formula; symmetry; system; theory; remark; result; experimental value
ZrPtS2Se2; P-3m1; -; PBE+D3(BJ); -; "elastic constant C33 44.82 GPa; elastic constant C44 22.26 GPa"; -
CoCrS2Cl2; -; two-dimensional structure; optB88-vdW; doubtful; "density of states within about 0.2 eV of the Fermi level 0.237 states/eV per atom; spin polarisation near the Fermi level 24.67 %"; -
CrTiCN; Cm; +1.2% [010] uniaxial strain; revPBE; -; net moment 0.0 μB/atom; -
Zn4SiS6; Cc; -; AM05; -; energy of formation -0.7 eV/atom; -
ZrSnSe4; P-3m1; +1.2% biaxial strain in the (0001) plane; LDA; doubtful: the gap is so narrow that the bands may be crossed or inverted; calculated smallest direct gap 0.774 eV; -
IrCoAl2; P4/mmm; -; PBE; -; net moment 0.1 μB/atom; -
tetragonal silver iodide; -; +1.5% isotropic strain within the (001) plane; PBE+D3; -; volume 32 Å³/atom; unstrained AgI (P6mm): volume 34.45 Å³/atom (diffraction)
cubic lutetium dihydride; -; -; WC; -; lowest optical phonon at the zone centre (negative if imaginary) 1020 cm⁻¹; -
GaAl3Sb4; Cc; -; PBEsol; -; calculated smallest direct gap 0.730 eV; -
NbReS4; P-6m2; -; LDA; -; volume 17 Å³/atom; -
TaNbC2; P-6m2; -0.75% isotropic strain within the (0001) plane; PET-MAD-S 1.6 (machine-learned potential); -; "energy relative to the unstrained cell 1.911 meV/atom; mean in-plane stress, positive in tension -3.548 GPa"; -
SnMoSe4; P-3m1; pressure: 3 GPa; r²SCAN+rVV10; -; density of states within about 0.4 eV of the Fermi level 0.235 states/eV per atom; -
Hg2MgTe3; Imm2; -; PBE; -; "density 6.200 g/cm³; mean distance to the nearest neighbour 2.841 Å; lattice constant a 4.696 Å; lattice constant b 14.01 Å; lattice constant c 6.580 Å; mean distance from the Mg site to its 4 nearest neighbours 2.824 Å"; -
AlB2N2P; Cm; +0.5% biaxial strain in the (001) plane; PBE+D3(BJ); -; volume 11 Å³/atom; -
SnSe; -; sheet; HSE06@PBE; -; ionization energy 4.6 eV; -
MgZnO2; P3m1; pressure: 10 GPa; PBE; -; calculated smallest direct gap 1.605 eV; MgZnO2 (alloy, P63mc): band gap 4.5 eV (film)
KGaF4 (potassium tetrafluorogallate); I-4m2; -; revPBE; -; mean electron mass 0.75 m_e; -
Li2GeWO6; P4/m; -; PET-MAD-S 1.6 (machine-learned potential); -; volume 10 Å³/atom; -
rock salt calcium sulfide; -; -; PBEsol; -; "density 2.682 g/cm³; mean distance to the nearest neighbour 2.816 Å; lattice constant a 5.632 Å; mean distance from the Ca site to its 6 nearest neighbours 2.816 Å"; density 2.602 g/cm³ (oldhamite, at STP), a = 5.689 Å (powder, X-ray diffraction)
HfZrC2; Cm; -; r2SCAN; -; "lattice constant a 10.45 Å; lattice constant b 4.673 Å; lattice constant c 6.609 Å; density 9.556 g/cm³; mean distance to the nearest neighbour 2.325 Å; β of the conventional cell 108.4 °"; -
SnSi2Ge3; Imm2; -1% [001] uniaxial strain; r2SCAN; -; lowest optical phonon at the zone centre (negative if imaginary) 72.90 cm⁻¹; -
Zr3Si2O10; I4/mmm; pressure: 1.5 GPa; PBE; -; "lattice constant a 3.476 Å; lattice constant c 24.85 Å; density 5.420 g/cm³; mean distance to the nearest neighbour 2.110 Å; mean distance from the Si site to its 8 nearest neighbours 2.080 Å"; -
1T-nickel ditelluride; -; -1% [0001] uniaxial strain; LDA; -; "density of states within about 0.2 eV of the Fermi level 0.511 states/eV per atom; mean Fermi velocity 6.167 10⁵ m/s; energy relative to the unstrained cell 0.672 meV/atom; uniaxial stress, positive in tension -0.809 GPa"; -
CdIn2Se4; P-42m; -3.6% uniaxial strain along [100]; PBEsol; -; "energy relative to the unstrained cell 2.631 meV/atom; uniaxial stress, positive in tension -0.757 GPa"; -